Crystal & Space group & System & observed & Method & Result \\
\hline
rocksalt yttrium nitride & - & - & - & PET-OMAD-S (machine-learned potential) & longitudinal speed of sound in a polycrystal 7.301 km/s; transverse speed of sound in a polycrystal 4.505 km/s; elastic Debye temperature 609.4 K \\
FeB-type manganese monoboride & - & magnetic moments reversed on every other (010) plane & MnB (Pnma): volume = 8.59 Å³/atom (300 K, diffraction) & GGA-PBE & volume 8.2 Å³/atom \\
rocksalt yttrium antimonide & - & - & density = 5.97 g/cm³ (298 K), a = 6.165 Å (diffraction) & GGA-PBEsol & density 6.107 g/cm³; mean distance to the nearest neighbour 3.060 Å; lattice constant a 6.119 Å; mean distance from the Sb site to its 6 nearest neighbours 3.060 Å \\
Zr$_{2}$TiC$_{3}$ & #164 & - & - & PET-MAD-S 1.6 (machine-learned potential) & formation energy -1.01 eV/atom \\